Calculations on Ge7C9 (space group P3m1) with DFT-PBEsol yield a lowest ω_opt(Γ) (< 0 if imaginary) of 62.32 cm-1.
With Stillinger-Weber (force field), we obtain for CdHgS2 (space group I-42d) an atomic volume of 25.0 Å3/atom.
Calculations on Sr₃Al₂As₄ (space group C2/c) ((100) in-plane biaxial strain of +1.5%, no out-of-plane cell relaxation) with DFT-PBEsol (remark: doubtful) yield a static k value of 18.6.
With DFT-r2SCAN, we obtain for In₂AlAs₂Sb (space group P3m1) (in the In₂AlP₂Sb lattice) (remark: without LO-TO splitting) a highest-frequency Γ mode without LO–TO splitting of 341 cm-1.
Calculations on KNaYScSe4 (space group P2/m) with DFT-PBEsol yield a static k value of 17.9.
With DFT-HSE06, we obtain for Mg2HgZn5Se8 (space group P3m1) a calculated energy band gap of 1.52 eV.
With DFT-HSE06, we obtain for MgPd2Ag3 (space group P6/mmm) (remark: without LO-TO splitting) a highest-frequency Γ mode without LO–TO splitting of 274 cm-1.
Calculations on B1 scandium monosulphide with DFT-r2SCAN yield an atomic volume of 17.7 Å3/atom. When ScS (Fm-3m) is measured, the volume is 17.23 Å³/atom (diffraction).
With PET-OMat-S (machine-learned potential), we obtain for TiIr₂Al (space group I4/mmm) a K0 of 226 GPa.
With DFT-r2SCAN, we obtain for Si₅C (space group P3m1) (pressure: 2 GPa) a unit-cell parameter a of 3.571 angstrom, a lattice constant c of 8.942 angstrom, a calculated density of 2.563 g/cc, a mean nearest-neighbour (NN) spacing of 2.119 angstrom, a distance from carbon to the closest atom in its first coordination shell of 1.908 angstrom and a longest C–X distance (X = first-shell neighbor) of 2.135 angstrom.
With DFT-HSE06, we obtain for Sc₂ZnAl₃ (space group R3̄m) (biaxial ε∥ = +1.5%, (0001) plane) a lowest ω_opt(Γ) (< 0 if imaginary) of 113.2 cm-1.
With DFT (LDA), we obtain for Al₃NAs₂ (space group I4̄m2) (biaxial ε∥ = +3%, (001) plane) a calculated lowest direct band-gap energy E_dir of 0.752 eV.
Calculations on BaCa₃Pd (space group I4mm) with DFT-PBEsol yield a K0 of 19 GPa.
With DFT-PBEsol, we obtain for CaMg₃Se₄ (space group Cm) (uniaxial [010] strain of -2.4%) an atomic volume of 27.9 Å3/atom.
With SOGGA11, we obtain for HfTiTaPd (space group P4mm) a formation enthalpy of -0.33 eV per atom.
Calculations on Ba₃SrNb₂O₉ (space group P3̄m1) (biaxial ε∥ = -4.5%, (101̄0) plane) with DFT-PBEsol yield an elastic strain energy of 33.13 meV atom⁻¹ and a mean biaxial stress (tension positive) of -7.535 GPa.